Computed values

## Y2Al2GeSi (space group Amm2)
PBEsol results
formation energy per atom: -0.71 eV per atom

## cadmium magnesium gallium oxide CdMgGa4O8 (space group F-43m)
r2SCAN+D3(BJ) results
remark: doubtful: it includes the strain energy of another functional's geometry
formation energy per atom: -2.14 eV per atom

## Bi2Sb2S3Te3 (space group Cm), free-standing 2D crystal, number of layers: 1
PET-OMat-S+D3(BJ) (machine-learned potential) results
formation energy per atom: -0.18 eV per atom

## zinc blende SnGe
MS2 results
remark: doubtful: it includes the strain energy of another functional's geometry
formation energy per atom: 0.03 eV per atom

## Ga2NAs (space group Pmn2_1)
SevenNet-l3i5 (machine-learned potential) results
formation energy per atom: -0.10 eV per atom

## SnGe7Si4 (space group P3m1)
LDA results
formation energy per atom: 0.07 eV per atom

## Ba2SbVO6 (space group Pm)
PBE results
formation energy per atom: -2.27 eV per atom

## AlInB2O6 (space group R-3)
MACE-MPA-0 (machine-learned potential) results
formation energy per atom: -2.55 eV per atom

## Cu-Al-Zn-Bi compound Cu12AlZnBi2 (space group P-6m2)
r2SCAN results
formation energy per atom: 0.12 eV per atom

## V2AlC MAX phase
PBEsol results
formation energy per atom: -0.58 eV per atom
lab value: formation enthalpy = -188 kJ/mol (give or take 0.037, at 298 K, from a reaction's equilibrium temperature)

## tantalum oxide Ta2O5 (space group Cmmm)
vdW-DF-cx results
remark: doubtful: it includes the strain energy of another functional's geometry
formation energy per atom: -2.97 eV per atom
lab value: Ta2O5 (phase not stated): formation enthalpy = -2091.6 kJ/mol (298 K)

## CsRbSnI2Br4 (space group I-4m2)
revTPSS results
formation energy per atom: -1.26 eV per atom

## W4Te3S5, free-standing 2D crystal
r2SCAN results
remark: doubtful: it includes the strain energy of another functional's geometry
formation energy per atom: -0.54 eV per atom

## molybdenum tungsten sulfide MoW3S8, free-standing 2D crystal
PET-OMAD-S+D3(BJ) (machine-learned potential) results
formation energy per atom: -0.89 eV per atom

## GeSi5P8 (space group Pm)
PET-OMat-S (machine-learned potential) results
formation energy per atom: 0.02 eV per atom

## titanium tungsten oxide TiWO4 (space group P-42_1m)
PBEsol results
remark: doubtful: it includes the strain energy of another functional's geometry
formation energy per atom: -2.50 eV per atom

## indium gallium aluminum oxide InGa2AlO6 (space group Cm)
PBE results
formation energy per atom: -2.03 eV per atom

## ferroelectric LiTaO3 (space group R3c)
PBE results
formation energy per atom: -2.73 eV per atom
lab value: formation enthalpy = -1416 kJ/mol (rhombohedral, powder, 298 K, oxide melt solution calorimetry with thermochemical cycle)

## NiSn3O4, sheet
PBE results
formation energy per atom: -1.09 eV per atom

## In3Sb3SeTe8 (space group Cm)
PBE results
remark: doubtful: it includes the strain energy of another functional's geometry
formation energy per atom: -0.20 eV per atom

## Au-Ag compound Au3Ag2 (space group Immm)
PBE results
remark: doubtful: it includes the strain energy of another functional's geometry
formation energy per atom: 0.00 eV per atom

## Lu2PBi (space group R-3m)
PBEsol results
formation energy per atom: -1.14 eV per atom

## beta-Si3N4
optB88-vdW results
remark: doubtful: it includes the strain energy of another functional's geometry
formation energy per atom: -1.30 eV per atom
lab value: formation enthalpy = -828 kJ/mol (powder, 298.15 K, fluorine combustion calorimetry)

## ZrTi2SnTe8 (space group P2/m)
LDA results
remark: doubtful: it includes the strain energy of another functional's geometry
formation energy per atom: -0.56 eV per atom